Calculated properties

LiNbO2 (No. 194) / DFT (r2SCAN) / volume 9.5 Å³/atom; vs experimental value: volume 9.66 Å³/atom (diffraction)
CO2 (No. 46), ε_biax = +2% in the (010) plane / DFT-PBEsol / longest distance from C to its first shell of neighbours 1.416 Å / strain normal to the (010) plane -2.483 %
MgCdZnSe3 (No. 156) / WC / hole mass (harmonic mean over directions) 0.275 m_e
Ir4Cd (R-3m), -1.5% biaxial strain in the (0001) plane / vdW-DF / volume 15.6 Å³/atom